GGA-PBEsol run on BaMg2Ge2 (I4/mmm) finished: volume per atom = 24.2 Å³ per atom; vs measured: volume = 24.71 Å³/atom (diffraction)
GGA-PBEsol run on Cs2SeCl2Br4 (I4/mmm) finished: ΔEf = -1.19 eV atom⁻¹
r2SCAN meta-GGA run on Ta5Au (C2/m) finished: average nearest-neighbor distance at the 14-coordinate Au site = 3.053 angstrom
DFT-LDA run on Sc2C (P-3m1) finished: volume per atom = 17.0 Å³ per atom
BLYP run on KMgPO4 (P21/c) finished: volume per atom = 15.7 Å³ per atom
HSE12 run on Li2NiBr5 (Cm), +0.8% isotropic strain within the (010) plane finished: total magnetic moment per atom = 0.00 μB per atom
LC-ωPBE run on Pb2P2O7 (C2/m) finished: calculated electronic band gap = 9.38 eV
PET-OMat-S (machine-learned potential) run on Co5Al (P-62m) finished: single-crystal elastic constant C44 = 65.57 GPa, Poisson's ratio (Hill) = 0.315, longitudinal wave speed cL in a polycrystal = 5.816 km s⁻¹, vt (polycrystal) = 3.021 km s⁻¹, θD^el = 450.3 K
r2SCAN meta-GGA run on Hf2TaWCr8 (P-4m2) finished: ΔEf = 0.12 eV atom⁻¹
PET-MAD-S 1.6 (machine-learned potential) run on CdMg5 (P-62m) finished: single-crystal elastic constant C44 = 21.99 GPa, Poisson's ratio (Hill) = 0.284, longitudinal wave speed cL in a polycrystal = 4.801 km s⁻¹, vt (polycrystal) = 2.637 km s⁻¹, θD^el = 313.0 K
HSE06 hybrid DFT run on CrRuP (Pnma), 5 GPa finished: strong-absorption onset (α = 10 μm⁻¹) = 1.226 eV, reflectance at 589 nm = 54.41 %, n(589 nm) = 4.985, 589 nm extinction coefficient = 2.813, n(193 nm) = 1.940, 193 nm extinction coefficient = 2.001
HSE06 hybrid DFT run on La4Ni3PtO10 (P-1) finished: maximum local spin moment = 1.717 μB
GGA-PBEsol run on TaTiNbMo3 (Cm) finished: volume per atom = 16.1 Å³ per atom
SevenNet-0 (machine-learned potential) run on pyrochlore Lu2V2O7 (Fd-3m), at 8 GPa finished: volume per atom = 10.9 Å³ per atom
DFT-LDA run on LaBr3 (R-3) finished: calculated minimum direct band gap = 4.017 eV; vs measured: LaBr3 (P63/m): band gap = 5.9 eV
GGA-PBEsol run on Ag2CdGeS3Se (Cm) (remark: doubtful: the gap is so narrow that the bands may be inverted) finished: reciprocal of the direction-averaged inverse hole effective mass = 0.162 m0
MACE-MPA-0 (machine-learned potential) run on Hg2Zn3Se4Te (Imm2) finished: ΔEf = -0.47 eV atom⁻¹
rev-vdW-DF2 run on BaGe2P2 (R-3m) finished: volume per atom = 23.7 Å³ per atom; vs measured: BaGe2P2 (P42mc): volume = 24.66 Å³/atom (diffraction)
rVV10 run on Mo3Se4 (R-3m) (remark: not the ground state) finished: total magnetic moment per atom = 1.14 μB per atom
GGA-PBEsol run on antiperovskite Ti3AlN, uniaxially strained by +3.6% along [001], zero transverse strain finished: E_strained − E_unstrained = 10.13 meV/atom, σ (uniaxial, tension positive) = 6.924 GPa
MS1 run on InSeCl (Pmmn), on the lattice of ScSeCl finished: median of the optical transition energies = 5.717 eV
HSE06 hybrid DFT run on GaInPAs (Pmm2), 2 GPa finished: calculated minimum direct band gap = 1.298 eV
HSE06+D3(BJ) run on C5FeO5 (C2/c), 3 GPa finished: calculated electronic band gap = 4.70 eV
r2SCAN meta-GGA run on AuCuBr6 (P-3) finished: volumetric mass density = 5.674 g/cc, average distance from each atom to its closest neighbor = 2.544 angstrom, unit-cell edge length a = 6.603 angstrom, lattice parameter c = 17.21 angstrom